| Crystal | Space group | Case | Method | Remark | Result | experimental value |
|---|---|---|---|---|---|---|
| N1 W1 Zr1 | No. 156 | - | PBEsol | doubtful | phonon-limited basal-plane resistivity at 300 K 20.68 μΩ-cm; phonon resistivity ρ_ph parallel to c at T = 300 K 15.86 μΩ-cm; electron-phonon mass enhancement parameter λ 0.422; conduction-electron mean free path at 300 K 7.290 nm | - |
| Al2 Si2 Sr1 | No. 164 | - | PBEsol | doubtful | phonon-limited basal-plane resistivity at 300 K 42.92 μΩ-cm; phonon resistivity ρ_ph parallel to c at T = 300 K 111.6 μΩ-cm; electron-phonon mass enhancement parameter λ 0.214; conduction-electron mean free path at 300 K 13.25 nm | - |
| CaPd2P2 | I4/mmm | - | PBEsol | - | phonon-limited basal-plane resistivity at 300 K 27.38 μΩ-cm; phonon resistivity ρ_ph parallel to c at T = 300 K 10.63 μΩ-cm; electron-phonon mass enhancement parameter λ 0.420; conduction-electron mean free path at 300 K 7.871 nm | electron–phonon coupling constant = 0.46 (single crystal, by McMillan's formula) |
| PtAl2 | P-3m1 | - | PBEsol | - | phonon-limited basal-plane resistivity at 300 K 9.152 μΩ-cm; phonon resistivity ρ_ph parallel to c at T = 300 K 6.820 μΩ-cm; electron-phonon mass enhancement parameter λ 0.328; conduction-electron mean free path at 300 K 14.03 nm | - |
| kotulskite (PdTe) | - | - | r2SCAN | - | phonon-limited basal-plane resistivity at 300 K 31.99 μΩ-cm; phonon resistivity ρ_ph parallel to c at T = 300 K 20.95 μΩ-cm; electron-phonon mass enhancement parameter λ 0.744; conduction-electron mean free path at 300 K 4.827 nm | resistivity = 61.7 μΩ cm (NiAs-type hexagonal, single crystal, 300 K, four-probe resistivity), electron–phonon coupling constant = 0.7 (polycrystal, by McMillan's formula, McMillan formula from Tc and a Debye temperature of 200 K) |
| InTe | Fm-3m | -3% biaxial strain in the (111) plane, other dimensions held | r2SCAN | - | phonon-limited basal-plane resistivity at 300 K 17.06 μΩ-cm; phonon resistivity ρ_ph parallel to c at T = 300 K 16.13 μΩ-cm; electron-phonon mass enhancement parameter λ 0.615; conduction-electron mean free path at 300 K 7.393 nm | unstrained InTe (Fm-3m): electron–phonon coupling constant = 0.78 (polycrystal, by McMillan's formula, McMillan equation from Tc and calorimetric Debye temperature) |
| C1 Hf1 O1 Ti1 | No. 123 | in the TiHfCN lattice | PBEsol | - | phonon-limited basal-plane resistivity at 300 K 18.79 μΩ-cm; phonon resistivity ρ_ph parallel to c at T = 300 K 23.71 μΩ-cm; electron-phonon mass enhancement parameter λ 0.704; conduction-electron mean free path at 300 K 4.393 nm | - |
| VTiC | R3m | on the lattice of ZrTiC | r2SCAN | - | phonon-limited basal-plane resistivity at 300 K 59.54 μΩ-cm; phonon resistivity ρ_ph parallel to c at T = 300 K 61.29 μΩ-cm; electron-phonon mass enhancement parameter λ 0.724; conduction-electron mean free path at 300 K 1.815 nm | - |
| V | No. 229 | under biaxial strain of +1% in the (001) plane, other dimensions fixed | PBEsol | - | phonon-limited basal-plane resistivity at 300 K 25.78 μΩ-cm; phonon resistivity ρ_ph parallel to c at T = 300 K 25.46 μΩ-cm; conduction-electron mean free path at 300 K 1.531 nm | unstrained V (Im-3m): resistivity = 20.1 μΩ cm (298 K), resistivity = 19.9 μΩ cm (295 K, ideal, residual resistivity subtracted) |
| Mo1 N3 Ta2 | No. 187 | in the W2MoN3 lattice | PBEsol | - | phonon-limited basal-plane resistivity at 300 K 44.81 μΩ-cm; phonon resistivity ρ_ph parallel to c at T = 300 K 39.92 μΩ-cm; electron-phonon mass enhancement parameter λ 1.102; conduction-electron mean free path at 300 K 4.514 nm | - |
| AlB2-type HfB2 | - | uniaxial strain ε = -2.4% along [0001] | r2SCAN | - | phonon-limited basal-plane resistivity at 300 K 4.530 μΩ-cm; phonon resistivity ρ_ph parallel to c at T = 300 K 5.714 μΩ-cm; electron-phonon mass enhancement parameter λ 0.134; conduction-electron mean free path at 300 K 48.25 nm | unstrained HfB2 (P6/mmm): resistivity = 10 μΩ cm |
| Al | Fm-3m | -0.75% biaxial strain in the (001) plane | r2SCAN | doubtful: the k-mesh, or the interpolation on it, may be too coarse | phonon-limited basal-plane resistivity at 300 K 2.032 μΩ-cm; phonon resistivity ρ_ph parallel to c at T = 300 K 2.021 μΩ-cm; electron-phonon mass enhancement parameter λ 0.359; conduction-electron mean free path at 300 K 28.70 nm | unstrained Al (Fm-3m): resistivity = 2.8 μΩ cm (bulk), electron–phonon coupling constant = 0.38 (by McMillan's formula, inverted McMillan formula from Tc and the Debye temperature); unstrained Al (fcc, Fm-3m): resistivity = 2.65 μΩ cm (300 K) |